DFT results

Within LDA+U, titanium dioxide (anatase) is found to have a volume of 11.4 Å³/atom. In experiments on it, the volume is 11.17 Å³/atom (diffraction).

RbY2CuS4 (space group Cmcm) was studied in PET-MAD-S 1.6 (machine-learned potential), where its bulk modulus equals 57 GPa.

Within DFT-PBE, SnSi5C6 (space group No. 156) (under biaxial strain of +2.4% in the (0001) plane) is found to have a hole mass (harmonic mean over directions) of 0.635 m_e, an energy relative to the unstrained cell of 19.06 meV/atom and a mean in-plane stress, positive in tension of 10.75 GPa.

ordered Bi2SbTe2.5Se0.5 (space group No. 156) (under biaxial strain of +1% in the (0001) plane) was studied in DFT (LDA) (remark: doubtful: the gap is so narrow that the bands may be crossed or inverted), where its calculated band gap equals 0.06 eV.

A sheet of CdF2 was studied in DFT-PBE, where its ionization energy equals 8.81 eV.

Within LAK, Ni5AuSn2 (space group No. 38) (uniaxial [010] strain of -4.5%, laterally clamped) is found to have a density of states within about 0.2 eV of the Fermi level of 0.477 states/eV per atom.

MoSi4C5 (space group No. 156) (+3% uniaxial deformation along [0001]) was studied in MACE-MPA-0 (machine-learned potential), where its volume equals 11.2 Å³/atom.

germanium disulfide (space group No. 137) was studied in vdW-DF-cx, where its bulk modulus equals 40 GPa. Experiment gives GeS2 (amorphous) a bulk modulus of 13.5 GPa.

Within DFT-PBEsol, TaNbS5 (space group No. 38) is found to have a volume of 23.8 Å³/atom.

yttrium cobaltite (space group No. 161) was studied in DFT-PBE (remark: doubtful), where its mean electron effective mass equals 3.07 m_e.

Within PET-OMAD-S (machine-learned potential), ordered Zr0.25Ti0.75Si0.75Ge0.25 (space group No. 6) is found to have a formation energy of -0.83 eV/atom.

Within PET-OMat-S (machine-learned potential), In2GaSb2As (space group No. 156) is found to have a bulk modulus of 40 GPa.

Within rSCAN, GeTaCSn (space group No. 25) is found to have a density of states within about 0.2 eV of the Fermi level of 0.490 states/eV per atom and a mean Fermi velocity of 4.708 10⁵ m/s.

Within DFT-r2SCAN, Sb2GaAs3 (space group No. 44) (at the lattice parameters of In2GaAs3) is found to have a density of states within about 0.2 eV of the Fermi level of 0.495 states/eV per atom.

germanium dioxide (space group No. 20) was studied in GLLB-SC, where its mean electron effective mass equals 0.53 m_e.

Within SevenNet-l3i5 (machine-learned potential), ordered Ge0.375Si0.625 (space group No. 38) is found to have a volume of 21.5 Å³/atom.

Ge2SbBiTe5 (space group No. 156) was studied in DFT (LDA) (remark: doubtful: it includes the strain energy of another functional's geometry), where its formation energy equals -0.11 eV/atom.

Within DFT (LDA), Ti3MoCN3 (space group Amm2) is found to have a calculated band gap of 0.00 eV.

Within DFT-PBEsol, magnesium metasilicate (space group No. 12) is found to have a volume of 10.1 Å³/atom. As measured, MgSiO3 (Pbca) has a volume of 10.40 Å³/atom (diffraction).

SnPt2S3Se3 (space group P3m1) was studied in GLLB-SC, where its calculated smallest direct gap equals 1.256 eV.

cubic SrTiO3 (space group Pm-3m) was studied in BLYP, where its volume equals 12.6 Å³/atom. In the lab, it shows a volume of 11.91 Å³/atom (diffraction).

Ge5Si3 (space group P3m1) (+2% biaxial strain in the (0001) plane) was studied in GFN1-xTB (tight binding), where its volume equals 24.1 Å³/atom.

PtNi3Si4 (space group No. 26) ((001) biaxial strain, ε_∥ = +3%, ε_⊥ = 0) was studied in DFT-PBE, where its calculated band gap equals 0.00 eV.

cesium chromium tribromide (space group No. 12) was studied in DFT-PBEsol, where its formation energy equals -1.23 eV/atom.